With PBE, we obtain for C₂HfSi in R3m, no. 160 an elastic stiffness coefficient c11 of 284.2 GPa, an elastic stiffness coefficient c12 of 89.75 GPa, an elastic stiffness coefficient c13 of 94.15 GPa, an elastic stiffness coefficient c33 of 361.1 GPa and an elastic stiffness coefficient c44 of -2.27 GPa.
Calculations on MgS in F4̄3m, no. 216 with PBE yield a ΔH_f of -1.37 eV/atom. When MgS (Fm-3m) is measured, the formation enthalpy is -346 kJ/mol, or -1.793 eV/atom (298.15 K).
Calculations on t-Te (uniaxial strain ε = +1.2% along [11̄00]) with MACE-MPA-0+D3(BJ) (machine-learned potential) (remark: doubtful: it relaxed to a cell whose proportions differ from the given one's by over 8%; without LO-TO splitting) yield an ω_max(Γ) of 97 cm-1. As measured, unstrained Te (P3221) has a highest zone-centre phonon of 141 cm⁻¹ (Raman at room temperature).
With PBE, we obtain for Cl₂LiNaO₈ in Amm2, no. 38 ((100) plane strained biaxially by +1.2%) a calculated min. direct gap of 5.610 eV.
Calculations on GeO₄Si in P2₁/c, no. 14 (uniaxial strain ε = +0.5% along [010]) with PET-OMAD-S (machine-learned potential) yield an E_strain of 0.176 meV per atom and a uniaxial tensile stress (negative in compression) of 1.275 GPa.
Calculations on CuZr in Cm, no. 8 ((010) plane strained biaxially by +3%) with MACE-MPA-0 (machine-learned potential) yield an E_strain of 9.411 meV per atom and a mean biaxial stress (tension positive) of 2.683 GPa.
Calculations on CdZnTe2 in P3m1 with HSE06@PBE yield a calculated bandgap of 1.33 eV.
Calculations on Li4NbAu3O8 in C2/m with revPBE yield a mean atomic volume of 12.3 Å3/atom.
Calculations on CN₄Si₂ in Aea2, no. 41 ((001) plane strained biaxially by +1.2%) with PBE yield a distance from carbon to the furthest atom in its first coordination sphere of 1.216 Å and a (001) out-of-plane strain of -0.639 %.
With PBE+U, we obtain for FeIr₂O₁₂Sr₇ in R32, no. 155 a ΔH_f of -2.50 eV/atom.
Calculations on SeTeW in P3m1, no. 156 ((0001) plane strained biaxially by -3.6%) with r2SCAN yield a calculated min. direct gap of 0.811 eV.
Calculations on HfTi3N4 in Cmmm (+2% biaxial strain in the (100) plane) with PET-OMat-S (machine-learned potential) yield an E_strain of 12.16 meV per atom and a mean biaxial stress (tension positive) of 9.479 GPa.
With PBE, we obtain for Sc2Ni2In in P4/mbm a magnetic moment of 0.00 Bohr magnetons per atom.
With LDA, we obtain for cubic perovskite O₃SnSr a mean atomic volume of 13.2 Å3/atom. In experiments on O3SnSr (Pnma), the volume is 13.07 Å³/atom (diffraction).
With PET-OMAD-S (machine-learned potential), we obtain for Rb4HgP2 in R-3m a ΔH_f of -0.35 eV/atom.
With HSE06@PBE, we obtain for W2TeO9 in Cmmm (at 5 GPa) a calculated bandgap of 2.29 eV.
Calculations on a 2D slab of InSe (ε_biax = +1.5% in plane) with HSE06@PBE yield a calculated min. direct gap of 1.796 eV.
Calculations on HfO2 in P42/nmc with PBE0 yield a calculated bandgap of 7.05 eV. Experimentally, HfO2 (phase not stated) has a band gap of 5.8 eV (approximate).
Calculations on Al₂GeSiY₂ in Amm2, no. 38 with PBEsol yield a DOS within ~0.2 eV of E_F of 0.277 states/eV per atom.
Calculations on HgMg₃S₃Se in Pm, no. 6 with PET-OMat-S+D3(BJ) (machine-learned potential) yield a ΔH_f of -1.12 eV/atom.
Calculations on Ge4Si in Imma (-0.75% biaxial strain in the (010) plane) with PBEsol yield a mean atomic volume of 22.1 Å3/atom.
Calculations on MgZn3O4 in P-4m2 (+4.5% uniaxial strain along [110]) with rigid-ion Morse (force field) yield a mean atomic volume of 11.8 Å3/atom.
With SCAN, we obtain for a sheet of GeSSe a minimum optical phonon frequency ω_min at the Γ point (imaginary modes negative) of 141.3 cm-1.
Calculations on La2Pd4Ga3Al3 in P6/mmm with PBEsol yield a DOS within ~0.4 eV of E_F of 0.436 states/eV per atom, a Voigt–Reuss–Hill shear modulus of 53.63 GPa, a VRH-averaged elastic modulus E of 139.3 GPa, an elastic stiffness coefficient c11 of 175.3 GPa, an elastic stiffness coefficient c12 of 72.52 GPa and an elastic stiffness coefficient c13 of 84.23 GPa.